crystal & space group & case & measured & method & remark & result \\
\hline
Sb2 Te3 & Pnma, orthorhombic & - & - & diffusion Monte Carlo on cohesion (with LDA's fixed nodes, against r²SCAN+rVV10) & - & change in cohesive energy on going from DFT to diffusion QMC -0.16 eV atom⁻¹ \\
Lu1 O9 Sb3 & P21/m, monoclinic & - & - & r²SCAN+rVV10 & - & formation energy from the elements -2.03 eV atom⁻¹ \\
SnSb2Te4 & R-3m & (0001) surface & - & r²SCAN+rVV10 & - & surface energy σ 0.16 J m-2 \\
Nb4CoSi & P4/mcc & (211) surface, no spin & - & DFT (PBEsol) & - & vacuum work function 4.36 eV \\
Al2 Co3 Fe1 & P4/mmm, tetragonal & - & - & r2SCAN meta-GGA & - & K_0 189 GPa \\
epsilon-TiO & - & - & TiO (Fm-3m): volume = 9.89 Å³/atom (diffraction) & DFT (PBEsol) & - & mean atomic volume 10.1 Å3/atom \\
TiVCu & P4/nmm & - & - & r2SCAN meta-GGA & - & magnetization M 0.00 μB per atom \\
Cu3ZnV4O14 & P1 & - & - & r²SCAN+U & the magnetic order is undecided & magnetization M 0.05 μB per atom \\
F1 N1 Zr1 & P21/c, monoclinic & (100) face & - & r2SCAN meta-GGA & - & surface energy σ 0.82 J m-2 \\
Ge1 Mn3 O6 & R3, rhombohedral & - & - & r²SCAN+U & - & shear modulus 72 GPa; E-modulus 191 GPa \\
Ca1 O8 V3 & C2/m, monoclinic & - & - & spin-polarised G₀W₀@HSE06 (with r²SCAN+U's spin-orbit coupling added) & - & exchange splitting of the conduction band minimum from G0W0 on top of HSE06 including spin-orbit coupling 0.41 eV; QP band gap E_g (G0W0/HSE06, with SOC) 2.64 eV; E(lowest empty d) − E_CBM (G₀W₀/HSE06 + SOC) 0.00 eV \\
Pd4 Sb4 Zr3 & I-42m, tetragonal & - & - & HSE06 with spin-orbit coupling & - & calculated energy gap 0.90 eV \\
As2 Sb4 Se3 & C2/m, monoclinic & (001) face & - & r²SCAN+rVV10 & perhaps lowered by a distortion & surface energy σ 0.27 J m-2 \\
O9 Sr1 V4 & P4/n, tetragonal & - & - & r2SCAN meta-GGA & - & formation energy from the elements -2.78 eV atom⁻¹ \\
Mn1 Ni4 & Cmmm, orthorhombic & - & - & r2SCAN meta-GGA & - & formation energy from the elements -0.16 eV atom⁻¹ \\
antiperovskite Sc3InN & Pm-3m, cubic & (111) face & - & r2SCAN meta-GGA & - & surface energy σ 1.80 J m-2 \\
BaFe2O4 & Cmc21 & - & - & r2SCAN meta-GGA & - & magnetization M 0.00 μB per atom \\
antifluorite Mg2C & - & - & - & HSE06 hybrid DFT & - & calculated energy gap 1.40 eV \\
Mg2 N2 Zn1 & I4/mmm, tetragonal & - & - & AFQMC on cohesion (with the RPA's size correction) & - & cohesive energy from auxiliary-field quantum Monte Carlo 3.402 eV atom⁻¹; fraction of the cohesive energy due to electron correlation 53 % \\
pilsenite (Bi4Te3) & R-3m, rhombohedral & - & - & HSE06 with spin-orbit coupling & - & energy distance of the closest Weyl or Dirac node from E_F (HSE06) 0.05 eV; reciprocal-space spacing of the Weyl points (WPs) closest to the Fermi level with the HSE06 hybrid functional 0.00 Å⁻¹; smallest band gap on a k-space sphere around the Weyl or Dirac node closest to the Fermi level (HSE06) 0.087 eV; log₁₀ of the HSE06 free-electron density n (cm⁻³) at 300 K 19.1 \\
Li1 Mo8 O44 P8 & P-1, triclinic & - & - & r²SCAN+U & - & density 3.47 g/cm³; formation energy with respect to competing phases 13 meV/atom \\
As1 P3 Sn2 Zn2 & C2, monoclinic & (10-1) face & - & r2SCAN meta-GGA & - & surface energy σ 0.87 J m-2 \\
Ba5 Mn5 O14 & Ama2, orthorhombic & - & - & HSE06 hybrid DFT & - & calculated energy gap 2.94 eV \\
Al4 Cd1 S1 Sb4 & I-4, tetragonal & - & - & r²SCAN+rVV10 & - & mean atomic volume 27.8 Å3/atom \\